PBE0 predicts that Tl2Hg3Te4 [#15] has a calculated VBM–CBM gap of 2.15 eV. When Tl2Hg3Te4 (C2/c) is measured, the optical gap is 0.9 eV (at an unstated temperature).
HSE06+D3 predicts that marcasite-type OsP2 [Pnnm] has a unit-cell parameter a of 5.045 angstrom, a unit-cell edge length b of 5.840 angstrom and a unit cell dimension c of 2.871 angstrom. In experiments on it, a = 5.084, b = 5.874, c = 2.904 Å (120 K, diffraction, on the paper's own axes).